Simulation summary

NbMoS3Se (P3m1), Cl substituting for S (site 2 of 6), 5.56% Cl; GFN1-xTB (tight binding) (remark: doubtful: it relaxed to a cell whose proportions differ from the given one's by over 8%); DOS within ~0.4 eV of E_F: 0.568 states/eV per atom
D023 zirconium trialuminide, neutral missing Zr atom (V_Zr), 40-atom simulation cell; rSCAN; DOS within ~0.4 eV of E_F: 0.271 states/eV per atom
VZn3 (Pm-3m); RPBE; DOS within ~0.4 eV of E_F: 0.493 states/eV per atom
hexagonal elemental sodium (P6_3/mmc); DFT (PBEsol); DOS within ~0.4 eV of E_F: 0.474 states/eV per atom; Drude ħω_p (rms average over x, y and z): 6.047 eV; ħω_p,ab: 6.044 eV; c-axis Drude plasma frequency: 6.052 eV; directionally averaged resistivity–mean free path product: 13.91 10⁻¹⁶ Ω m²; basal-plane ρλ: 13.92 10⁻¹⁶ Ω m² [measured: Na (Im-3m): plasma energy 5.91 eV (from optical plasma edge, core polarisation neglected), plasma energy 5.7 eV (by fitting optical data); Na (bcc, Im-3m): plasma energy 5.71 eV (optical)]
trigonal ScTaSe2Te2 (P3m1), Bi replacing Te (Bi_Te) (next to 3 Ta), doped with 12.5% bismuth; PBE+D3(BJ); DOS within ~0.4 eV of E_F: 0.506 states/eV per atom
rhombohedral Hf2Zr2C3N (R-3m); DFT-LDA; DOS within ~0.4 eV of E_F: 0.153 states/eV per atom
tetragonal Fe2Co3Ni3 (P-4m2); DFT (PBEsol); DOS within ~0.4 eV of E_F: 0.890 states/eV per atom; spin polarisation in the vicinity of the Fermi level: -43.16 %; maximum spin magnetic moment on a single atom: 2.680 μB
NiSi2 (Fm-3m), Cu substituting for Ni, 25% Cu; r2SCAN meta-GGA; DOS within ~0.4 eV of E_F: 0.302 states/eV per atom
tetragonal SnGe (I-4m2), As replacing Ge (As_Ge), +1.5% equibiaxial strain parallel to (001), As doping level 12.5%; r2SCAN meta-GGA; DOS within ~0.4 eV of E_F: 0.167 states/eV per atom
cubic Si4GeC3 (P-43m); DFT-LDA (remark: doubtful); DOS within ~0.4 eV of E_F: 0.109 states/eV per atom
NiCo2S4 (I41/amd), neutral S-on-Ni antisite, 28-atom cell; revTPSS; DOS within ~0.4 eV of E_F: 0.507 states/eV per atom
Ru3Pt (Imm2), neutral Pt vacancy, 36-atom cell; DFT (PBEsol); DOS within ~0.4 eV of E_F: 1.064 states/eV per atom
α′-CoFe, neutral Co-on-Fe antisite (Co_Fe), 32-atom simulation cell; DFT (PBE); DOS within ~0.4 eV of E_F: 0.704 states/eV per atom; spin polarisation in the vicinity of the Fermi level: -56.85 %; net spin magnetic moment per cell: 72.16 μB; maximum spin magnetic moment on a single atom: 2.839 μB
rocksalt scandium monophosphide (Fm-3m), Zr replacing Sc (Zr_Sc), doped with 25% zirconium; PBE+SOC; DOS within ~0.4 eV of E_F: 0.218 states/eV per atom
orthorhombic Pt2Pd2Al3Zn (Fmm2); DFT (PBEsol); DOS within ~0.4 eV of E_F: 0.364 states/eV per atom; ΔH_mix relative to PtPdZn2 (Pmmm) and PtPdAl2 (Pmmm): -8.009 meV per atom
Ti2Mo2CN (I-4m2), neutral N vacancy, 30-atom cell; DFT (PBE); DOS within ~0.4 eV of E_F: 0.706 states/eV per atom